First-principles data

Q: What does DFT-PBEsol give for Ti8GaLa7Sb8O48 (P312)?
A: The magnetic moment is 0.00 Bohr magnetons per atom.

Task: estimate the the study of adsorption in BEEF-vdW (on RPBE's structures) result for the (111) face of Cu3SbS4 (P-43m).
Answer: standard deviation of the hydrogen adsorption energy over the BEEF-vdW ensemble 0.12 eV

Q: What does r2SCAN+rVV10 give for Hf2Sb3Te (P4mm)?
A: The average volume per atom is 24.3 Å³/atom.

Q: What does DFT-r2SCAN give for spinel cobalt(II,III) oxide?
A: The G is 90 GPa and the Young's modulus E is 238 GPa.
Experiment gives Co3O4 (Fd-3m) a shear modulus of 83.7 GPa (polycrystal, 295 K, resonant ultrasound spectroscopy) and a Young's modulus of 219 GPa (polycrystal, 295 K, resonant ultrasound spectroscopy).

Task: estimate the DFT-HSE06 result for TiZr2SiO8 (P2).
Answer: theoretical smallest direct gap 4.37 eV

Q: What does DFT-HSE06 give for Al6MgO10 (Cm)?
A: The theoretical energy band gap is 5.58 eV.

Q: What does r2SCAN+rVV10 give for the (100) face of o-MgB12C2?
A: The semi-local DFT ionization potential (IP) is 5.17 eV and the semilocal electron affinity χ = E_vac − E_C is 2.79 eV.

Q: What does DFT-r2SCAN give for Pd5ZrSi (P4/mmm)?
A: The volumetric mass density is 9.85 g/cm³, the ΔE vs. competing phases is -16 meV/atom, the atomization energy per atom is 5.19 eV/atom and the total density of states (TDOS) at E_F is 0.24 per eV per atom.

Q: What does DFT-r2SCAN give for Ti2In2O7 (Pnma)?
A: The average volume per atom is 11.2 Å³/atom.

Q: What does DFT-r2SCAN give for FeSi-type osmium monosilicide?
A: The average volume per atom is 13.5 Å³/atom.
In experiments on OsSi (P213), the volume is 13.22 Å³/atom (diffraction).

Q: What does r2SCAN+rVV10 give for the (201) face of GaAuBa (P2_13)?
A: The surface energy is 0.88 J/m^2.

Task: estimate the DFT-r2SCAN result for Sr2MgGe2O7 (P-421m).
Answer: average volume per atom 14.8 Å³/atom

Q: What does DFT-r2SCAN give for Be3W (R-3m)?
A: The volumetric mass density is 9.13 g/cm³, the ΔE vs. competing phases is 28 meV/atom, the atomization energy per atom is 5.06 eV/atom and the total density of states (TDOS) at E_F is 0.16 per eV per atom.

Task: estimate the DFT-r2SCAN result for Zn7Mo (Fm-3m) (remark: with most of the surface rearranged).
Answer: average surface energy γ_avg of the Wulff particle 1.25 J/m^2, fractional area of the dominant set of symmetry-equivalent faces on the Wulff polyhedron 47 %, flatness of the Wulff construction 1, elongation of the crystal's equilibrium form 1, Wulff shape sphericity Ψ 0.95 and formation energy of a 5 nm nanoparticle 0.125 eV/atom

Task: estimate the DFT-HSE06 result for TaON (C2/m).
Answer: theoretical smallest direct gap 3.64 eV and bandgap calculated with spin–orbit coupling (SOC) 3.40 eV
As measured, it has a smallest direct gap of 2.59 eV (powder, optical) and an optical gap of 2.15 eV (roughly, at an unstated temperature).

Q: What does DFT-r2SCAN give for In4Pd15Tm (P4/mmm) (remark: 4f levels left out)?
A: The theoretical energy band gap is 0.00 eV.

Task: estimate the r2SCAN+rVV10 result for the (11-20) face of Mo3Ta2Si (P6_3/mmc).
Answer: surface energy 3.00 J/m^2

Task: estimate the DFT-r2SCAN result for Heusler TiCo2Si.
Answer: surface energy of the most stable facet and termination 2.42 J/m^2 and work function of the most stable termination of the lowest-energy surface 4.37 eV

Q: What does DD-RSH-CAM with spin-orbit coupling give for LiZnCl3 (Cmc21)?
A: The theoretical energy band gap is 8.18 eV.

Q: What does HSE06+D3 give for C (carbon) (Immm)?
A: The average volume per atom is 10.3 Å³/atom.
When it is measured, the volume is 10.30 Å³/atom (diffraction).

Task: estimate the DFT-r2SCAN result for the (010) face of MoLaN3 (C2/c).
Answer: surface energy 0.95 J/m^2

Q: What does DFT-r2SCAN give for the (211) face of RhSm (Pm-3m)?
A: The surface energy is 1.23 J/m^2.

Task: estimate the DFT-r2SCAN result for Bi2InPu (P4/mmm).
Answer: K_0 53 GPa

Q: What does DFT-PBEsol give for Hf5BN4 (I4/m)?
A: The magnetic moment is 0.00 Bohr magnetons per atom.